Li4AgF5 (R-3m), +2% biaxial strain in the (0001) plane by DFT (LDA) => volume per atom 8.9 A^3/atom
ZrSn4S10 (P-3m1) by DFT (LDA) => calculated direct band gap 1.291 eV
TlSbPF (R3m), uniaxial [1-100] strain of -0.75% by rev-vdW-DF2 => E(ε) − E(0) 0.159 meV per atom, σ_uniaxial (tensile > 0) -0.312 GPa
BaSrTiPbO6 (F-43m) by MACE-MPA-0 (machine-learned potential) => softest optical mode frequency at q = 0 (negative if unstable) -127.0 cm⁻¹
Pd2Si (P6_3/mmc), external pressure of 10 GPa by DFT-PBEsol => volume per atom 13.2 A^3/atom [observed: Pd2Si (P-62m) at ambient pressure: volume 13.94 Å³/atom (diffraction)]
Mn2FeCo (Pmm2) by DFT-PBE (remark: doubtful) => volume per atom 10.4 A^3/atom
KNbO3 (Pm-3m), uniaxial [111] strain of +1.2% by PET-MAD-S 1.6 (machine-learned potential) => softest optical mode frequency at q = 0 (negative if unstable) -218.7 cm⁻¹
LiGaAs2O7 (C2) by DFT-PBEsol => calculated direct band gap 2.607 eV
Na2HCl (R-3m) by SevenNet-l3i5 (machine-learned potential) => elastic modulus C44 12.09 GPa, ν_VRH 0.273, longitudinal wave velocity of the polycrystalline aggregate 4.697 km s⁻¹, v_t (polycrystal) 2.626 km s⁻¹, θ_D from elastic constants 323.7 K
2H-GaAs, external pressure of 1 GPa by DFT-PBE (remark: doubtful: the gap is so narrow that the bands may be inverted) => hole effective mass (harmonic mean over directions) 0.053 m_0 [observed: GaAs (zinc blende, F-43m) at ambient pressure: hole mass 0.5 m_e]
Ba3ZrTi2O9 (P4mm) by PBE0 => calculated direct band gap 4.125 eV
La2ScAlO6 (I4/m), (001) plane strained biaxially by -0.8% by DFT-PBEsol => conduction-band effective mass 0.66 m_0
RuNbN2 (P3m1), at 9 GPa by BLYP => density of states within about 0.2 eV of the Fermi energy 0.387 states/eV per atom, Fermi-surface average of v_F 5.311 10⁵ m/s
Fe3Co4Pt (Cmmm) by EAM (force field) (remark: doubtful: it relaxed to a cell whose proportions differ from the given one's by over 8%) => Hill shear modulus 77.43 GPa, Hill-averaged Young's modulus 208.0 GPa, ν_VRH 0.343, longitudinal wave velocity of the polycrystalline aggregate 5.445 km s⁻¹, v_t (polycrystal) 2.661 km s⁻¹, θ_D from elastic constants 395.9 K
ZrGeSi2O8 (C2), (100) plane strained biaxially by -1.5% by DFT-PBEsol => volume per atom 16.3 A^3/atom
rhombohedral LaFeO3, external pressure of 4 GPa by DFT-PBE => net spin moment 0.00 μ_B/atom [observed: LaFeO3 (orthorhombic perovskite, Pnma) at ambient pressure: saturation moment per atom 0.0088 μB (single crystal, in a saturating field, weak ferromagnetic moment of canted antiferromagnet, bulk)]
GaS, 2D slab by PBE+D3(BJ) => formation energy -0.71 eV/atom
Ag2MnSnS4 (I-42m), biaxially strained by +2% in the (001) plane, cell otherwise fixed by DFT-PBEsol => net spin moment 0.62 μ_B/atom
Mg3SnO4 (Cm) by DFT (LDA) => volume per atom 13.1 A^3/atom
gamma-Nb4N3 (I4/mmm), +2% biaxial strain in the (001) plane by DFT-PBEsol => volume per atom 12.0 A^3/atom
RbBi2 (Fd-3m), with the lattice vectors of CsBi2 by DFT-PBE (remark: doubtful: the k-mesh, or the interpolation on it, may be too coarse) => density of states within about 0.2 eV of the Fermi energy 0.670 states/eV per atom
BiSeCl (Pnma), at 1.5 GPa by optB88-vdW => calculated energy gap 1.59 eV
CoSb6Se2 (P-62m) by PET-OMat-S (machine-learned potential) => volume per atom 24.9 A^3/atom
Ti2CoCu (P4/mmm) by DFT-PBEsol => formation energy -0.23 eV/atom